DFT results

formula  symmetry  system  measured  functional  remark  result
Ni2Mo3  C2/m, No. 12  -  -  DFT (PBE)  -  mean density of states in a window of roughly ±0.4 eV centred on E_F 0.660 states/eV per atom
AlB2P3  P3m1, No. 156  -  -  DFT (PBE)  -  computed largest gap near E_F 0.237 eV; computed highest occupied to lowest unoccupied eigenvalue gap 0.237 eV
GaInSe2  P6_3mc, No. 186  nanosheet, 3 monolayers  -  HSE06@PBE  doubtful  valence band maximum below the vacuum level 5.98 eV
Co3O4  I4_1/amd, No. 141  In(Co) center (6-fold site), 1/12 substitution  -  DFT (PBEsol)  -  computed highest occupied to lowest unoccupied eigenvalue gap 0.021 eV
ZrTiSi2  P21/m  (010) surface, 3.7 Å film  -  DFT (PBEsol)  -  workfunction 4.09 eV
Ti2CSn MAX phase  P6_3/mmc, No. 194  Nb(Ti) center, +1.6% biaxial strain in the (0001) plane (indexed on the ordered cell), 1 in 16  -  optB88-vdW  -  mean density of states in a window of roughly ±0.4 eV centred on E_F 0.529 states/eV per atom
stishovite (SiO2)  -  -  optical gap 8.75 eV (single crystal, 290 K, optical absorption threshold)  rev-vdW-DF2  -  computed largest gap near E_F 5.482 eV; computed highest occupied to lowest unoccupied eigenvalue gap 5.482 eV
Pb3Si3N8  P-6  -  -  revPBE  doubtful: so small a gap may close between the k-points  computed E_g 0.02 eV
FeCoB2  I-4m2  Cu substituting for Co, 12.5% Cu  -  DFT (PBEsol)  -  mean density of states in a window of roughly ±0.4 eV centred on E_F 0.560 states/eV per atom; spin polarisation near the Fermi level -38.27 %; net spin magnetisation per cell 10.52 μ_B; largest on-site spin moment 1.401 μ_B
PdSeS  Pca21  (100) surface, 5.8 Å film  -  DFT (PBE)  doubtful: it includes the strain energy of another functional's geometry  specific surface energy 0.34 J/m²
Sn2ZnNi (10-10) surface  P-3m1, No. 164  3.6 Å thin film  -  DFT (PBE)  -  workfunction 4.24 eV
AlGaO3 (0001) surface  R-3, No. 148  4.5 Å thin film  -  PBE0@PBE  -  valence band maximum below the vacuum level 7.55 eV
W2Se3Te  P3m1, No. 156  Cr(W) center (next to 6 Se), 1/8 substitution  -  rev-vdW-DF2  doubtful  ΔE_sub 0.41 eV
Hg3Ru9B2C  P-3m1, No. 164  -  -  SevenNet-0 (machine-learned potential)  doubtful: it relaxed to a cell whose proportions differ from the given one's by over 8%  highest phonon frequency at q = 0 for the cell used in the calculation 574.9 cm-1; alloy formation enthalpy from the Pm-3m parent compounds Ru3HgC and Ru3HgB -21.94 meV/atom
BiSb3Te6  Cm, No. 8  V(Te)^0 center (next to 1 Bi and 2 Sb), 30 atoms per supercell  -  PBE+D3(BJ)  doubtful: the average over energy may be far from the value at the Fermi level itself, and can even change the other way  mean density of states in a window of roughly ±0.4 eV centred on E_F 0.277 states/eV per atom
Ge  Ia-3  (110) surface, 4.9 Å film, hydrogen-capped  -  BLYP  doubtful: it includes the strain energy of another functional's geometry  E_surf with the bulk solid and H2 molecules as reference states 0.270 J/m²